Calculated properties

* cubic GaN, -0.75% biaxial strain in the (001) plane: MACE-MPA-0 (machine-learned potential) atomic volume 12 Å^3/atom; vs experiment: unstrained GaN (P63mc): volume = 11.52 Å³/atom (diffraction)